Calculated properties

Crystal  Symmetry  Case  Method  Remark  Result  experimental value
BaINSr  #187  -  PBEsol+D3(BJ)  without LO-TO splitting  top optical phonon 422 cm-1  -
Ti2NiAl3  R-3m  -  HSE06  -  bulk modulus 139 GPa  -
AlN4Sc3  #139  at 10 GPa  PBEsol  without LO-TO splitting  top optical phonon 629 cm-1  -
AlP2Y  #156  -  rSCAN  -  volume 25.5 Å³/atom  -
In4O9Sr3  #146  -  Hartree-Fock  -  theoretical smallest direct gap 11.22 eV  -
In6Ir  #123  -3% biaxial strain in the (110) plane  r²SCAN+SOC  -  density of states within about 0.2 eV of the Fermi level 0.433 states/eV per atom  -
Ca2ClI5In2  #38  -  PBEsol  -  energy of formation -1.41 eV/atom  -
AlCa2Si  #38  on the lattice of Ca2GaSi  r2SCAN  -  electron-phonon coupling constant λ 0.193; electrons' mean free path at 300 K 10.35 nm  -
LaHfPt2Ge2  P-3m1  -  PBEsol  -  bulk modulus 131 GPa  -
chalcopyrite zinc germanium diarsenide  #122  -1% uniaxial strain along [100]  SevenNet-0 (machine-learned potential)  -  lowest optical phonon at the zone centre (negative if imaginary) 66.39 cm⁻¹  -
SrAuP  Cmcm  -  r2SCAN  -  lattice constant a 4.347 Å; lattice constant b 7.523 Å; lattice constant c 8.490 Å; density 7.550 g/cm³; mean distance to the nearest neighbour 2.767 Å; mean distance from Sr to its 12 nearest neighbours 3.286 Å  -
FrI3Zn  #194  -  PET-MAD-S 1.6+D3(BJ) (machine-learned potential)  -  energy of formation -1.32 eV/atom  -
Al2MoNi  #225  +2% biaxial strain in the (001) plane  HSE03  -  volume 13.7 Å³/atom  -
Ca6GeO2Si  #225  -  r2SCAN  -  energy of formation -1.69 eV/atom  -
Al2AsP  #160  -  LDA  without LO-TO splitting  top optical phonon 427 cm-1  -
rhombohedral Ba2BiO6Sb  -  -  DD-RSH-CAM  -  theoretical smallest direct gap 4.943 eV  -
BrI3Mg2  #6  -  CAM-B3LYP  -  theoretical band gap 7.27 eV  -
Al2CuNiPt2Ti2  #115  -  HSEsol  -  bulk modulus 197 GPa  -
I6MnNa2Sn  #146  -  LDA  -  largest spin moment on one atom 4.208 μB; hole mass (harmonic mean over directions) 0.548 m_e  -
TiNiAs  P63/mmc  -  PBEsol  -  density of states within about 0.2 eV of the Fermi level 0.780 states/eV per atom  -
krypton  #194  -  LDA  -  lowest optical phonon at the zone centre (negative if imaginary) 30.67 cm⁻¹  -
BrCs3H2  #164  -  r²SCAN+rVV10  -  volume 36.2 Å³/atom  -
CdMgSTe  Pmm2  -1.5% biaxial strain in the (100) plane  TM  -  energy relative to the unstrained cell 2.770 meV/atom; mean in-plane stress, positive in tension -0.982 GPa  -
Rb2Pt  Fm-3m  -  PBEsol  -  theoretical band gap 1.54 eV  -
Cu2P2Zr  #164  +1.5% uniaxial strain along [0001]  PBEsol  -  density of states within about 0.2 eV of the Fermi level 0.154 states/eV per atom; energy relative to the unstrained cell 2.018 meV/atom; uniaxial stress, positive in tension 2.843 GPa  -
ZrGeO4  Cmmm  +1.5% biaxial strain in the (001) plane  HSE06  -  volume 11.3 Å³/atom  unstrained ZrGeO4 (I41/a): volume 10.41 Å³/atom (diffraction)
YLuNb2O8  Cm  -  HSE06  without LO-TO splitting  top optical phonon 875 cm-1  -
AgO4PbSc  #82  -  SevenNet-l3i5 (machine-learned potential)  -  shear modulus (Hill average) 8.55 GPa; Young's modulus (Hill average) 24.03 GPa; elastic constant C11 43.21 GPa; elastic constant C12 36.67 GPa; elastic constant C13 44.12 GPa; elastic constant C33 69.40 GPa  -
Zr4Mo4Al3Ga  Amm2  -  PBEsol  -  theoretical band gap 0.00 eV  -
Li2SrCaAs2  P-3m1  -  TASK  -  hole mass (harmonic mean over directions) 0.317 m_e  -
HfSe3TeZr  #156  -2.25% uniaxial strain along [1-100]  r²SCAN+D3(BJ)  -  lowest optical phonon at the zone centre (negative if imaginary) 21.48 cm⁻¹  -
GaAlSb2  R3m  -  RPA@r²SCAN  -  energy of formation -0.27 eV/atom  -